{"compound": "PdAs2", "space_group": "Pa-3", "method": "GGA-PBE", "lowest Γ-point phonon frequency excluding acoustic modes (imaginary reported as negative) [cm^-1]": 87.08}
{"compound": "HfMoN₂", "space_group": "P-6m2, hexagonal", "system": "(0001) in-plane biaxial strain of -1.5%", "method": "GGA-PBE", "lowest Γ-point phonon frequency excluding acoustic modes (imaginary reported as negative) [cm^-1]": 74.35}
{"compound": "sulvanite-type Cu3TaS4", "space_group": "P-43m", "method": "GGA-PBEsol", "lowest Γ-point phonon frequency excluding acoustic modes (imaginary reported as negative) [cm^-1]": 90.30, "mean high-frequency relative permittivity": 6.393, "directionally averaged long-wavelength refractive index": 2.528, "birefringence (ne − no)": 0.000, "measured": "Cu3TaS4 (P-43m): refractive index = 2.45 (film, at 477 nm, optical interference fringes)"}
{"compound": "chalcopyrite ZnSiAs₂", "method": "DFT-LDA", "lowest Γ-point phonon frequency excluding acoustic modes (imaginary reported as negative) [cm^-1]": 74.48}
{"compound": "MnB2", "space_group": "P6/mmm", "method": "GGA-PBEsol", "remark": "not the ground state", "lowest Γ-point phonon frequency excluding acoustic modes (imaginary reported as negative) [cm^-1]": 390.8}
{"compound": "SnOS", "space_group": "P4/nmm, tetragonal", "method": "PET-OMat-S (machine-learned potential)", "lowest Γ-point phonon frequency excluding acoustic modes (imaginary reported as negative) [cm^-1]": -95.26}
{"compound": "In3Cu5O4", "space_group": "C2/m", "method": "MACE-MPA-0 (machine-learned potential)", "lowest Γ-point phonon frequency excluding acoustic modes (imaginary reported as negative) [cm^-1]": -55.05}
{"compound": "TiAl3O6", "space_group": "R3", "method": "MACE-MPA-0 (machine-learned potential)", "lowest Γ-point phonon frequency excluding acoustic modes (imaginary reported as negative) [cm^-1]": 217.3}
{"compound": "CoAgP4", "space_group": "P21/c", "method": "SevenNet-l3i5 (machine-learned potential)", "lowest Γ-point phonon frequency excluding acoustic modes (imaginary reported as negative) [cm^-1]": 41.85}
{"compound": "SnWO₅", "space_group": "Pm, monoclinic", "method": "GGA-PBEsol", "lowest Γ-point phonon frequency excluding acoustic modes (imaginary reported as negative) [cm^-1]": -104.4}
{"compound": "ferroelectric NaNO₂", "system": "under uniaxial strain of -1% in the [010] direction", "method": "GGA-PBE", "lowest Γ-point phonon frequency excluding acoustic modes (imaginary reported as negative) [cm^-1]": 123.3, "mean high-frequency relative permittivity": 2.210, "directionally averaged long-wavelength refractive index": 1.487, "measured": "unstrained NaNO2 (Imm2): refractive index = 1.6547 (single crystal, at 576.2 nm, greatest principal value)"}
{"compound": "zincblende CdO", "system": "(110) in-plane biaxial strain of -2%", "method": "GGA-PBEsol", "lowest Γ-point phonon frequency excluding acoustic modes (imaginary reported as negative) [cm^-1]": 336.3}